DFT results

GGA-PBEsol run on yavapaiite-type BaSnP2O8 finished: lattice constant a = 8.201 Å, lattice constant b = 5.262 Å, lattice constant c = 7.877 Å, density = 4.371 g/cm³, mean distance to the nearest neighbour = 1.682 Å, β of the conventional cell = 94.50 °; vs experimental value: a = 8.214, b = 5.246, c = 7.894 Å (single crystal, single-crystal X-ray diffraction, on the paper's own axes), density = 4.369 g/cm³ (single crystal, 298 K, X-ray density, single-crystal X-ray diffraction)
GGA-PBEsol run on omega-Ti finished: lattice constant a = 4.507 Å, lattice constant c = 2.796 Å, density = 4.850 g/cm³, mean distance to the nearest neighbour = 2.666 Å; vs experimental value: a = 4.63, c = 2.81 Å (ω); Ti (phase not stated): density = 4.51 g/cm³ (one of several solid forms)
PBE+D3(BJ) run on As2AlB3N6 [P3m1], at 6 GPa finished: lattice constant a = 2.644 Å, lattice constant c = 19.38 Å, density = 4.153 g/cm³, mean distance to the nearest neighbour = 1.711 Å, shortest distance from As to its first shell of neighbours = 1.854 Å, longest distance from As to its first shell of neighbours = 2.015 Å
GGA-PBE run on PbSnSeTe [R3m] finished: lattice constant a = 4.463 Å, lattice constant c = 21.91 Å, density = 7.016 g/cm³, mean distance to the nearest neighbour = 3.104 Å
GGA-PBEsol run on LaMnPS [P4/nmm] finished: lattice constant a = 3.805 Å, lattice constant c = 9.915 Å, density = 5.944 g/cm³, mean distance to the nearest neighbour = 2.553 Å, shortest distance from La to its first shell of neighbours = 2.920 Å, longest distance from La to its first shell of neighbours = 3.337 Å
GGA-PBEsol run on ZrNbMo2Si4 [Pmmm] finished: lattice constant a = 3.439 Å, lattice constant b = 4.610 Å, lattice constant c = 7.702 Å, density = 6.643 g/cm³, mean distance to the nearest neighbour = 2.565 Å
PBE+U run on EuGe2P2 [P4_2mc] finished: lattice constant a = 7.537 Å, lattice constant c = 8.333 Å
GGA-PBEsol run on Cu4In3GaO8 [P-3m1], +0.75% (0001) biaxial strain finished: lattice constant a = 3.249 Å, lattice constant c = 23.00 Å, density = 6.290 g/cm³, mean distance to the nearest neighbour = 1.908 Å, shortest distance from Cu to its first shell of neighbours = 1.827 Å, longest distance from Cu to its first shell of neighbours = 1.828 Å
GGA-PBEsol run on TiGeSi [F222] finished: lattice constant a = 4.882 Å, lattice constant b = 8.355 Å, lattice constant c = 8.632 Å, density = 5.606 g/cm³, mean distance to the nearest neighbour = 2.575 Å, shortest distance from Si to its first shell of neighbours = 2.574 Å
GGA-PBE run on NaYC2O6 [C2], -1.6% axial strain in the [100] direction finished: lattice constant a = 6.885 Å, lattice constant b = 5.106 Å, lattice constant c = 7.531 Å, density = 3.111 g/cm³, mean distance to the nearest neighbour = 1.505 Å, shortest distance from Na to its first shell of neighbours = 2.396 Å
GGA-PBEsol run on Ba3Sr3Mn2N6 [P-6] finished: lattice constant a = 7.912 Å, lattice constant c = 5.318 Å, density = 5.004 g/cm³, mean distance to the nearest neighbour = 2.135 Å, shortest distance from Mn to its first shell of neighbours = 1.702 Å, longest distance from Mn to its first shell of neighbours = 1.717 Å
GGA-PBE run on Zn4GeSiO8 [I-4] finished: lattice constant a = 7.169 Å, lattice constant c = 6.626 Å, density = 4.780 g/cm³, mean distance to the nearest neighbour = 1.792 Å
GGA-PBEsol run on LiAlVP3 [Ama2] finished: lattice constant a = 4.757 Å, lattice constant b = 7.019 Å, lattice constant c = 13.08 Å, density = 2.703 g/cm³, mean distance to the nearest neighbour = 2.326 Å
GGA-PBE run on TiMoN2 [P63/mmc], -2% biaxial strain in the (0001) plane finished: lattice constant a = 2.805 Å, lattice constant c = 11.26 Å, density = 7.436 g/cm³, mean distance to the nearest neighbour = 2.136 Å, shortest distance from N to its first shell of neighbours = 2.126 Å, longest distance from N to its first shell of neighbours = 2.166 Å
GGA-PBE run on Sr4Fe3Au6In13 [P-6m2] finished: lattice constant a = 12.87 Å, lattice constant c = 4.372 Å
GGA-PBE run on Pd2NiSn2 [I41/amd] finished: lattice constant a = 4.161 Å, lattice constant c = 20.71 Å
PBE+D3(BJ) run on demicheleite-(Br) (BiSBr) finished: lattice constant a = 8.156 Å, lattice constant b = 4.054 Å, lattice constant c = 9.717 Å, density = 6.635 g/cm³, mean distance to the nearest neighbour = 2.768 Å, shortest distance from Bi to its first shell of neighbours = 2.629 Å; vs experimental value: a = 8.02, b = 4.01, c = 9.7 Å (diffraction, on the paper's own axes), density = 6.83 g/cm³ (298 K, X-ray)
GGA-PBE run on VFe3N [Pm-3m] (remark: doubtful) finished: lattice constant a = 3.763 Å, density = 7.247 g/cm³, mean distance to the nearest neighbour = 2.037 Å
PBE+U run on GdFe4Ge2 [Pnnm] finished: lattice constant a = 6.662 Å, lattice constant b = 7.729 Å, lattice constant c = 4.092 Å
GGA-PBE run on FeNi6Al [P4/mmm] finished: lattice constant a = 5.021 Å, lattice constant c = 3.560 Å, density = 8.047 g/cm³, mean distance to the nearest neighbour = 2.496 Å
rev-vdW-DF2 run on GeBi4Te7 [P-3m1], -3% biaxial strain in the (0001) plane finished: lattice constant a = 4.263 Å, lattice constant c = 24.90 Å, density = 7.635 g/cm³, mean distance to the nearest neighbour = 3.053 Å, shortest distance from Ge to its first shell of neighbours = 2.986 Å, longest distance from Ge to its first shell of neighbours = 2.986 Å; vs experimental value: unstrained GeBi4Te7 (GeSb4Te7 type, trigonal, P-3m1): a = 4.36 Å; unstrained GeBi4Te7 (hexagonal, P-3m1): density = 7.61 g/cm³
GGA-PBE run on Pt5RuGe2Si [Pm], +1% (100) biaxial strain finished: lattice constant a = 6.324 Å, lattice constant b = 3.793 Å, lattice constant c = 6.532 Å, density = 14.85 g/cm³, mean distance to the nearest neighbour = 2.441 Å, shortest distance from Si to its first shell of neighbours = 2.351 Å
DFT-LDA run on CeRu4P12 [Im-3], 8 GPa finished: lattice constant a = 7.866 Å, density = 6.251 g/cm³, mean distance to the nearest neighbour = 2.318 Å, shortest distance from Ru to its first shell of neighbours = 2.291 Å, longest distance from Ru to its first shell of neighbours = 2.291 Å, change in volume = -3.834 %; vs experimental value: CeRu4P12 (filled skutterudite, Im-3) at ambient pressure: a = 8.038 Å
GGA-PBEsol run on Zr2SiGe [Pmn2_1] finished: lattice constant a = 3.823 Å, lattice constant b = 6.995 Å, lattice constant c = 5.323 Å, density = 6.606 g/cm³, mean distance to the nearest neighbour = 2.630 Å, shortest distance from Zr to its first shell of neighbours = 2.717 Å